DFT results

Formula	Space group	experiment	Functional	Result
hcp lutecium	-	a = 3.51, c = 5.55 Å (hcp, 298 K)	HSE06 hybrid DFT	lattice constant a 3.527 Å; lattice constant c 5.677 Å
AlO(OH)	Pmn21	a = 2.83 Å (single crystal, 295 K, single-crystal X-ray diffraction, on the paper's own axes)	HSEsol	lattice constant a 2.814 Å; lattice constant b 4.183 Å; lattice constant c 4.674 Å
inverse spinel triiron tetraoxide	-	a = 8.391 Å (spinel, synthetic)	r2SCAN meta-GGA	lattice constant a 8.350 Å
monoclinic thallium chromium selenide TlCr5Se8	C2/m, monoclinic	a = 18.699, b = 3.594, c = 8.942 Å (diffraction, on the paper's own axes)	vdW-DF2	lattice constant a 19.554 Å; lattice constant b 3.795 Å; lattice constant c 9.375 Å; cell angle β 105.38 degrees
C40 vanadium disilicide	P6422, hexagonal	a = 4.572 Å (hexagonal)	PBE0	lattice constant a 4.513 Å; lattice constant c 6.294 Å
half-Heusler titanium cobalt antimonide	F-43m, cubic	a = 5.872 Å (MgAgAs type (half-Heusler))	DFT-LDA	lattice constant a 5.765 Å
KV4O10	Cmcm	a = 3.678, b = 11.612, c = 18.633 Å (diffraction, on the paper's own axes)	rVV10	lattice constant a 3.681 Å; lattice constant b 11.587 Å; lattice constant c 18.976 Å
zincospiroffite (Zn2Te3O8)	-	a = 12.681, b = 5.2, c = 11.786 Å (single crystal, single-crystal X-ray diffraction, on the paper's own axes)	r2SCANh	lattice constant a 12.667 Å; lattice constant b 5.180 Å; lattice constant c 11.813 Å; cell angle β 99.59 degrees